Computed values

Calculations on zinc blende BeSe (under 6 GPa) with PW91 yield a calculated min. direct gap of 4.875 eV. When BeSe (zincblende, F-43m) at ambient pressure is measured, the smallest direct gap is 5.5 eV (direct gap at zone centre).

With Vashishta (force field), we obtain for beta-cristobalite O₂Si (space group I-42d) (+1% equibiaxial strain in (001)) a ΔE vs. the undeformed cell of 0.361 meV/atom and an average in-plane stress (σ_xx + σ_yy)/2 (tensile > 0) of 0.396 GPa.

With PBEsol, we obtain for Al₂BiN₄Sc (space group R-3m) (remark: doubtful) a density of states within about 0.2 eV of the Fermi energy of 0.054 states/eV per atom.

Calculations on CuGaTi₂ (space group I4/mmm) with MACE-MPA-0 (machine-learned potential) yield a ΔH_f of -0.30 eV atom⁻¹.

With GW (G0W0@PBE), we obtain for rock salt CaO (space group Fm-3m) (under 5 GPa) a calculated min. direct gap of 6.354 eV. Experimentally, CaO (Fm-3m) at ambient pressure has a smallest direct gap of 7.08 eV (assigned to Γ though others put the least direct gap at X, at an unstated temperature).

Calculations on C₂NbZr (space group P4/mmm) (1:1 superlattice) with PBEsol yield a ρ × λ parallel to the c axis of 9.285 10⁻¹⁶ Ω m².

Calculations on anti-La2O3-type Mg₃Sb₂ (uniaxial strain ∥ [11-20]: -1.5%) with r2SCAN yield a minimum optical phonon frequency ω_min at the Γ point (imaginary modes negative) of 77.04 cm^-1.

Calculations on ZrWN (space group P4/nmm) with PBEsol yield a mean atomic volume of 14.2 Å³ per atom.

Calculations on hcp Y (space group P63/mmc) (+0.75% biaxial strain in the (11-20) plane) with r2SCAN yield an electrical resistivity at 300 K of 63.1 micro-ohm cm. In the lab, unstrained Y (hcp, P63/mmc) shows a resistivity of 57 μΩ cm (293 K).

Calculations on BaCu2S2 (space group I4/mmm) (+1% biaxial strain in the (001) plane) with r2SCAN+rVV10 yield a calculated energy band gap of 0.59 eV. Measurements on unstrained BaCu2S2 (phase not stated) find a band gap of 2.3 eV.

Calculations on CaC2-I (space group I4/mmm) with GLLB-SC yield a calculated energy band gap of 3.14 eV.

With LDA, we obtain for NaN3 (space group R-3m) an average electron effective mass of 1.51 m0.